Calculations on Al4Ga3InAs8 in R3m with DFT-r2SCAN yield a computed VBM–CBM gap of 1.0 eV. With r²SCAN+SOC, we obtain for ReB2-type ruthenium diboride a volume of 9 A^3/atom. Experimentally, RuB2 (Pmmn) has a volume of 8.97 Å³/atom (diffraction). Calculations on AuGa in P63/mmc with DFT-HSE06 (remark: without LO-TO splitting) yield a highest Γ-point phonon frequency of 155 cm⁻¹. Calculations on La4AsTe3 in Cmmm with DFT-PBEsol yield a bulk elastic modulus of 64 GPa. With DFT-r2SCAN, we obtain for NaBrF2 in P6_3/mmc (at a pressure of 8 GPa) a frequency of the lowest Γ-point optical mode (negative values denote imaginary frequencies) of -79.60 cm⁻¹, an ε∞ (isotropic average) of 2.571 and a n_avg (long-wavelength limit, mean over directions) of 1.603. Calculations on Cu2In in C2/c (-1.2% biaxial strain in the (010) plane) with DFT-r2SCAN yield a unit-cell edge length a of 8.006 angstrom, a unit-cell edge length b of 4.883 angstrom, a c lattice constant of 5.386 angstrom, a ρ of 9.158 g/cm³, a nearest-neighbor distance averaged over all atoms of 2.590 angstrom and a minimum first-shell distance around In of 2.677 angstrom. With PET-MAD-S 1.6 (machine-learned potential), we obtain for SnCaTe2 in P4/mmm an elastic modulus C44 of 15.44 GPa, a Poisson's ratio (Hill) of 0.253, an aggregate compressional wave velocity VP of 3.740 km/s, a transverse acoustic velocity vT in polycrystalline form of 2.151 km/s and a Debye temperature from elastic wave velocities of 223.2 K. With PET-MAD-S 1.6 (machine-learned potential), we obtain for Ag3Fr2Cl5 in C2/m an enthalpy of formation of -1.3 eV per atom. With PET-MAD-S 1.6 (machine-learned potential), we obtain for InGaAl2P4 in Amm2 a direction-averaged lattice contribution to the thermal conductivity at 300 K of 29.23 W/mK and a direction-averaged lattice contribution to the thermal conductivity at 300 K with every element isotopically pure of 29.57 W/mK. Calculations on V4B2SnGe in P-6m2 with PET-MAD-S 1.6 (machine-learned potential) yield a VRH shear modulus G of 107.1 GPa, a VRH-averaged elastic modulus E of 259.1 GPa, an elastic modulus C11 of 262.2 GPa, an elastic modulus C12 of 70.85 GPa, an elastic modulus C13 of 104.9 GPa and an elastic modulus C33 of 253.0 GPa. With TPSS, we obtain for ThGeSe in I4/mmm a N(E) within ~0.4 eV of EF of 0.224 states/eV per atom. With DFT-PBEsol, we obtain for TiNiIrSn in I-4m2 (on the lattice of TiIrRhSn) a largest local magnetic moment (spin contribution) of 0.443 μB. Calculations on NbAsP in C2/m with DFT-PBEsol (remark: without LO-TO splitting) yield a highest Γ-point phonon frequency of 375 cm⁻¹. With B1WC, we obtain for ordered Sc0.5In0.5N in P4/nmm a computed direct gap Eg,dir of 1.675 eV. With DFT-HSE06, we obtain for ordered BaS0.5Te0.5 in R-3m (using the Pb2STe cell parameters) a computed direct gap Eg,dir of 1.935 eV. Calculations on AuCs2Cl in Cmcm (under biaxial strain of +2.4% in the (001) plane, other dimensions fixed) with DFT-HSE06 yield a computed VBM–CBM gap of 1.0 eV. With DFT-r2SCAN, we obtain for MoTi2Si in Ama2 a volume of 15 A^3/atom. Calculations on GaCdIr2 in P4/mmm with mBEEF yield a N(E) within ~0.2 eV of EF of 0.352 states/eV per atom and an average vF of 7.071 10⁵ m/s. With HSE12, we obtain for PbCaF4 in P4/mmm (remark: doubtful: it includes the strain energy of another functional's geometry) a ΔH_mix relative to CaF2 (Fm-3m) and PbF2 (Fm-3m) of 21.10 meV/atom. With DFT-r2SCAN, we obtain for ZnVZr2 in P4/mmm a volume of 18 A^3/atom. With rVV10, we obtain for AuSI in P-1 (remark: doubtful: it relaxed to a cell whose proportions differ from the given one's by over 8%) a computed VBM–CBM gap of 0.2 eV. With DFT-PBEsol, we obtain for Co8LuYb3 in P-4m2 a largest local magnetic moment (spin contribution) of 1.328 μB. With DFT (LDA), we obtain for PbB2ZrS3O3 in P1 (remark: doubtful: it includes the strain energy of another functional's geometry) an enthalpy of formation of -1.8 eV per atom. Calculations on Mo5Sc in C2/m (under biaxial strain of +0.75% in the (001) plane) with DFT-HSE06 yield a computed VBM–CBM gap of 0.0 eV. With DFT-HSE06, we obtain for GaInCdSe2Te2 in C2 a computed VBM–CBM gap of 1.8 eV. Calculations on Tl2H2I3Br in Fmm2 (under biaxial strain of +1% in the (001) plane) with HISS yield a frequency of the lowest Γ-point optical mode (negative values denote imaginary frequencies) of -62.41 cm⁻¹. Calculations on GaAl3Ag6Sr2 in P-6m2 with DFT (LDA) (remark: doubtful: it includes the strain energy of another functional's geometry) yield a ΔH_mix relative to SrAg3Ga2 (P6/mmm) and SrAg3Al2 (P6/mmm) of 0.141 meV/atom. With PET-MAD-S 1.6 (machine-learned potential), we obtain for NaIn2BiI6 in R3 a VRH shear modulus G of 2.89 GPa, a VRH-averaged elastic modulus E of 8.07 GPa, an elastic modulus C11 of 17.33 GPa, an elastic modulus C12 of 13.41 GPa, an elastic modulus C13 of 10.48 GPa and an elastic modulus C33 of 13.71 GPa. Calculations on RhRbCs2Cl6 in Fm-3m (+3% shear deformation between [110] and [001]) with DFT-HSE06 yield a computed VBM–CBM gap of 3.5 eV. With DFT-PBEsol, we obtain for ordered SnS0.5Se0.5 in C2/m a volume of 25 A^3/atom. Calculations on Ga3InP3As in Amm2 ([001] axis strained uniaxially by -1%) with MACE-MPA-0+D3(BJ) (machine-learned potential) yield a volume of 22 A^3/atom. Calculations on MoW4Ta2 in R-3m with PET-MAD-S 1.6 (machine-learned potential) yield a frequency of the lowest Γ-point optical mode (negative values denote imaginary frequencies) of 115.3 cm⁻¹.